First-principles data

Formula; Space group; System; measured; Theory; Remark; Result
H4GeNCl3; R3; cell parameters taken from H4SnNCl3; -; DD-r²SCANH; -; calculated minimum direct band gap 5.286 eV
HfSe2; Pnma; -; HfSe2 (1T, P-3m1): smallest direct gap 2.02 eV (reflectivity); HSE06+D3(BJ); -; calculated minimum direct band gap 0.454 eV
SiSe2; Ibam; at 2 GPa; -; rev-vdW-DF2; doubtful: it relaxed to a cell whose proportions differ from the given one's by over 8%; calculated minimum direct band gap 1.494 eV
chalcopyrite CuGaSe2; -; biaxial ε∥ = +0.8%, (110) plane; unstrained CuGaSe2 (chalcopyrite, I-42d): band gap 1.68 eV; DFT-HSE06; -; "calculated minimum direct band gap 1.381 eV; median optical transition energy 5.826 eV; elastic strain energy 1.143 meV/atom; average in-plane normal stress (+ tensile, − compressive) 0.975 GPa"
Ag4CuAuNb2Te8; I-4m2; at 3 GPa; -; revPBE0; -; calculated minimum direct band gap 2.489 eV
ZrSnS2Se2; P3m1; biaxial ε∥ = +2.4%, (0001) plane; -; HSE06@PBE; -; calculated minimum direct band gap 2.041 eV
PbB2SnO6; R-3; -; -; HSEsol; -; "calculated minimum direct band gap 5.391 eV; hole effective mass (harmonic mean over directions) 1.776 m_0"
Ge3SnSe2Te2; P4mm; +0.8% uniaxial strain parallel to [110]; -; DFT (LDA); -; calculated minimum direct band gap 0.390 eV
Ga2Te5; I4/m; +1% uniaxial strain along [100]; Ga2Te5 (I4/m): smallest direct gap 1.36 eV (film, optical absorption corrected for scattering); MS-PBEl; -; calculated minimum direct band gap 1.235 eV
Cu2ZnSiSe2Te2; C2; -; -; DFT (LDA); -; calculated minimum direct band gap 0.376 eV
Ag3HfH7; Fmm2; -; -; AM05; -; calculated minimum direct band gap 1.174 eV
LaSH; P-6m2; cell parameters taken from YSH; -; LDA (VWN); -; calculated minimum direct band gap 1.910 eV
SO3; P-421c; at 2 GPa; -; rev-vdW-DF2; -; calculated minimum direct band gap 5.187 eV
Sn3Mg2Se2Te3; Immm; biaxial ε∥ = -0.75%, (001) plane; -; DFT-HSE06; -; "calculated minimum direct band gap 0.704 eV; elastic strain energy 1.010 meV/atom; average in-plane normal stress (+ tensile, − compressive) -0.769 GPa"
β-CsPbBr3; -; biaxial ε∥ = +2.4%, (001) plane; -; optB86b-vdW; -; calculated minimum direct band gap 1.980 eV
Cu3AsS3Se; Cm; -; -; DFT-HSE06; doubtful; calculated minimum direct band gap 0.680 eV